When tetravanadium heptoxide (P-1) is calculated with DFT (PBEsol), the spin moment of V is 1.21 μB.
We ran MS2 on vanadyl molybdate (P4/n) and found that its spin moment of V is 0.63 μB. Measurements on it find an ordered moment of 0.41 μB (for V, 2 K, neutron powder diffraction).
When the barium vanadium oxide BaV₆O₁₁ (P6₃/mmc) is calculated with B3LYP, the spin moment of V is 1.53 μB.
When Magnéli phase V5O9 (P-1) is calculated with vdW-DF3-opt2, the spin moment of V is 1.20 μB.